Crystal & Space group & System & Theory & Remark & Top optical phonon [cm-1] & experiment \\
\hline
tetragonal BaAu$_2$B$_2$ & I4/mmm, no. 139 & - & PBEsol & without LO-TO splitting & 438 & - \\
hexagonal-diamond germanium & P6$_3$/mmc, no. 194 & uniaxial strain ε = +1% along [1$\bar{1}$00] & Tersoff (force field) & without LO-TO splitting & 329 & unstrained Ge (4-layer polytype, P63/mmc): highest zone-centre phonon = 299 cm⁻¹ (powder, Raman) \\
orthorhombic InGa$_2$AlP$_4$ & Amm2, no. 38 & - & PBEsol & without LO-TO splitting & 413 & - \\
SrPbCdO2Br2 & Cm & - & r2SCAN & without LO-TO splitting & 512 & - \\
Pd2Sn3 & P-3m1 & - & MACE-MPA-0 (machine-learned potential) & without LO-TO splitting & 126 & - \\
monoclinic Cu$_2$ZnSiSSe$_3$ & Cm, no. 8 & biaxially strained by +0.8% in the (001) plane & r2SCAN & without LO-TO splitting & 450 & - \\
rhombohedral Mg$_2$Zn$_3$S$_4$Te & R3m, no. 160 & - & HSE06 & without LO-TO splitting & 399 & - \\
tetragonal AgAlSiS$_4$ & I$\bar{4}$, no. 82 & - & PET-OMAD-S (machine-learned potential) & without LO-TO splitting & 508 & - \\
BePb3S4 & I-42m & - & HSE06 & without LO-TO splitting & 409 & - \\
orthorhombic MgCdInBi & Pmmm, no. 47 & uniaxial [001] strain of -2.4%, laterally clamped & MACE-MPA-0 (machine-learned potential) & doubtful: it relaxed to a cell whose proportions differ from the given one's by over 8%; without LO-TO splitting & 159 & - \\
orthorhombic TiS$_3$ (titanium trisulfide) & Cmcm, no. 63 & biaxially strained by +1.5% in the (010) plane & PET-MAD-S 1.6+D3(BJ) (machine-learned potential) & without LO-TO splitting & 573 & unstrained TiS3 (P21/m): highest zone-centre phonon = 559 cm⁻¹ (Ag diatomic S-S stretch, Raman) \\
NbRh2Al3 & P4/mmm & -1% biaxial strain in the (001) plane & PET-OMat-S (machine-learned potential) & without LO-TO splitting & 377 & - \\
tetragonal In$_2$At$_3$ & I4$_1$/amd, no. 141 & - & PET-MAD-S 1.6 (machine-learned potential) & without LO-TO splitting & 113 & - \\
cubic SrCu$_2$ & Fd$\bar{3}$m, no. 227 & - & LDA & without LO-TO splitting & 153 & - \\
monoclinic MgZnPoTe & Cc, no. 9 & - & PET-MAD-S 1.6 (machine-learned potential) & without LO-TO splitting & 255 & - \\
tetragonal LiAlSnS$_4$ & I$\bar{4}$, no. 82 & - & HSE06 & without LO-TO splitting & 451 & - \\
cubic ordered Ba$_{0.25}$Sr$_{0.75}$O & Pm$\bar{3}$m, no. 221 & pressure: 2 GPa & r2SCAN & without LO-TO splitting & 309 & - \\
cubic MoNi$_2$ & Fd$\bar{3}$m, no. 227 & - & HSEsol & doubtful: a missing or small moment may come from starting with too little spin, or none; without LO-TO splitting & 427 & - \\
Be2CdHgSe4 & I-4 & - & r2SCAN & without LO-TO splitting & 487 & - \\
InYScAl & F-43m & - & HISS & without LO-TO splitting & 237 & - \\
rhombohedral Sc$_2$SiTe & R$\bar{3}$m, no. 166 & biaxially strained by +2% in the (10$\bar{1}$0) plane & PET-OMat-S (machine-learned potential) & without LO-TO splitting & 303 & - \\
monoclinic SrOCl & C2/m, no. 12 & - & HSE06+D3 & without LO-TO splitting & 907 & - \\
monoclinic Mg$_2$La$_2$Ag$_3$AuIn$_2$ & C2, no. 5 & - & PBEsol & without LO-TO splitting & 245 & - \\
monoclinic Ag$_2$HgZrSTe$_3$ & Cm, no. 8 & - & PET-OMAD-S (machine-learned potential) & without LO-TO splitting & 355 & - \\